(10-1)-oriented BiSb3Se6 surface [P2_1/m, monoclinic]; r2SCAN+rVV10; E_surf 0.34 J/m2
Sr15PbCo8Nb8O48 [F-43m, cubic]; r2SCAN+U; bulk elastic modulus 188 GPa
stannite CuZn2InSe4; DFT-r2SCAN; density ρ 5.49 g/cm³; decomposition energy (negative if stable) 5 meV/atom; E_coh 3.12 eV atom⁻¹
NaSn3As3 [Pmc2_1, orthorhombic]; r2SCAN+rVV10; density ρ 5.06 g/cm³; decomposition energy (negative if stable) 0 meV/atom; E_coh 3.22 eV atom⁻¹
Ag2HgGeTe2S2 [C2, monoclinic]; DFT-r2SCAN; volume per atom 27.1 A^3/atom
CrB-type ScSi, spin polarisation off; DFT-r2SCAN; volume per atom 18.1 A^3/atom
CuNi9O10 [P-1], (120) surface; DFT-r2SCAN; r2SCAN E_ads(H2, molecular) -0.16 eV
Cr3Al [Pm-3n, cubic], spin polarisation off; DFT-r2SCAN; volume per atom 11.9 A^3/atom
LaYSe3 [Cmcm]; DFT-r2SCAN; E_f -2.28 eV atom⁻¹
LiNbN2 [Pnma, orthorhombic]; DFT-r2SCAN; volume per atom 11.8 A^3/atom
Sr16BeZn7P16 [P1, triclinic]; DFT-r2SCAN; bulk elastic modulus 42 GPa
calcite-type SrCO3; DFT-HSE06; volume per atom 14.5 A^3/atom; vs lab value: SrCO3 (Pnma): volume 12.76 Å³/atom (diffraction)
ordered Mg0.5Hg0.25Cd0.25Se [Pmn2_1, orthorhombic]; DFT-HSE06; computed energy gap 2.06 eV
Sn(PO4)F [C2/c, monoclinic]; the study of doping limits (r2SCAN, against HSE06's band edges); p-type dopability limit above the valence band edge 1.26 eV; n-type doping limit below the CBM 0.66 eV
luzonite Ga3AlAs4 [P-43m]; DFT-r2SCAN; density ρ 4.89 g/cm³; decomposition energy (negative if stable) 2 meV/atom
Nb5Ga3 [I4/mcm, tetragonal]; DFT-r2SCAN; shear modulus G 84 GPa; modulus of elasticity in tension 218 GPa
(001)-oriented Zr2SiAs3 surface [P-4m2, tetragonal]; the study of adsorption in HSE06 (starting from r2SCAN's structures); adsorption energy E_ads of H at the HSE06 level -0.49 eV
BaBiO(BO3) [Pna2_1, orthorhombic]; DFT-HSE06; computed smallest direct band-gap energy Eg,dir 5.20 eV; computed band gap with SOC 4.36 eV
(33-2)-oriented Nb3Mo7 surface [C2/m, monoclinic]; r2SCAN+rVV10; E_surf 3.38 J/m2
(012)-oriented LaPd2Au surface [Pmma, orthorhombic]; DFT-r2SCAN; work function φ 3.68 eV
(100)-oriented CuP2 surface [P2_1/c, monoclinic]; DFT-r2SCAN; E_surf 0.51 J/m2
Ta3Te2 [I4/mmm, tetragonal]; DFT-r2SCAN; bulk elastic modulus 53 GPa
Nb2Te [C2/m, monoclinic]; r2SCAN+rVV10; E_f -0.34 eV atom⁻¹
Ag2ZnGeTe4 [I-4, tetragonal]; DFT-r2SCAN; volume per atom 30.5 A^3/atom